Computed values

When Bi2HgSe4 (C2/m) is calculated with r²SCAN+rVV10, the enthalpy of formation is -0.35 eV per atom.
When K2MoCl6 (C2/m) is calculated with r²SCAN+U+rVV10, the largest local moment is 1.42 Bohr magnetons, the spontaneous magnetization is 0.00 T and the lowest energy among non-FM spin configurations, referenced to FM is -5 meV per magnetic atom.
We ran r²SCAN on GdThSbO2 (Cmce) and found that its enthalpy of formation is -3.02 eV per atom.
We ran G₀W₀@r²SCAN on Cs2NaGaH6 (Fm-3m) and found that its computed smallest vertical QP gap minus fundamental QP gap (G₀W₀ without e–h interaction) is 0.47 eV.
We ran r²SCAN on ThPdAs (P63/mmc) and found that its largest local moment is 0.11 Bohr magnetons, its spontaneous magnetization is 0.06 T, its magnitude of the spin polarisation P at the Fermi energy is 22 % and its lowest energy among non-FM spin configurations, referenced to FM is 5.2 meV per magnetic atom.
We ran r²SCAN on Bi2WO6 (Aea2) (spin polarisation off) and found that its enthalpy of formation is -1.84 eV per atom. In experiments on Bi2WO6 (Pca21), the formation enthalpy is -1441 kJ/mol (oxide-melt solution calorimetry).
We ran HSE06 on Tl2SrCr2O8 (R-3m) and found that its computed VBM–CBM gap is 3.52 eV.
We ran r²SCAN on Gd2Pd3Pt3 (Im-3m) (remark: the magnetic order is undecided) and found that its net spin moment is 0.00 μ_B/atom.
We ran the Hubbard-I limit (on PBEsol, with multiplets scaled to measurement) on Yb2O3 (R-3c) and found that its CT energy (filled bands → 4f) is 4.2 eV and its lanthanide valence in the Hubbard-I approximation is 3.
When LiLu3O5 (P-3) is calculated with HSE06, the computed smallest direct gap is 5.88 eV, the ρ is 8.74 g/cc and the formation energy with respect to competing phases is 63 meV/atom.
When InAlN2 (I-42d) is calculated with r²SCAN, the ε∞ (r2SCAN) is 5.57.
When RhSb2 (P21/c) is calculated with PBE, the computed VBM–CBM gap is 0.00 eV.
When Ba2UO2(PO4)2 (C2/m) is calculated with r²SCAN, the cell volume per atom is 15.7 Å³/atom. In the lab, it shows a volume of 15.35 Å³/atom (293 K, diffraction).
When Y3Ir2 (R-3) is calculated with r²SCAN, the cell volume per atom is 23.4 Å³/atom.
When Rb3ScNb2O8 (P-3m1) is calculated with HSE06, the computed VBM–CBM gap is 5.60 eV.
We ran r²SCAN+U on Zn2Mo3O8 (P3m1) and found that its enthalpy of formation is -1.78 eV per atom.
When CaS2O6 (P21/c) is calculated with an optimally tuned hybrid (PBE-based), the computed band gap indirectness (E_dir − Eg) from the optimally tuned hybrid is 0.00 eV, the short-range HFX fraction αSR (tuned) is 36.8 % and the Wannier spread Ω of the orbital used for tuning is 3.03 Å².
We ran r²SCAN on Co16C (Im-3m) and found that its largest local moment is 2.06 Bohr magnetons, its spontaneous magnetization is 1.83 T, its magnitude of the spin polarisation P at the Fermi energy is 70 % and its lowest energy among non-FM spin configurations, referenced to FM is 198.1 meV per magnetic atom.
We ran r²SCAN+rVV10 on CuF3 (R-3c) and found that its cell volume per atom is 10.7 Å³/atom.
We ran r²SCAN on Cs2CaFe(CN)6 (Fm-3m) and found that its cell volume per atom is 20.1 Å³/atom.
We ran PBE on L21 Co2NbAl and found that its cell volume per atom is 13.2 Å³/atom.
We ran r²SCAN on Cs2Mn3FeSb4 (Cmme) and found that its ρ is 5.18 g/cc, its formation energy with respect to competing phases is 23 meV/atom, its cohesive energy (E_coh) is 2.95 eV per atom and its DOS at EF is 0.58 per eV per atom.
We ran r²SCAN on Hf3SiC2 (P63/mmc) and found that its cell volume per atom is 14.5 Å³/atom.
When Na2AgPO4 (I-42m) is calculated with r²SCAN, the enthalpy of formation is -1.97 eV per atom.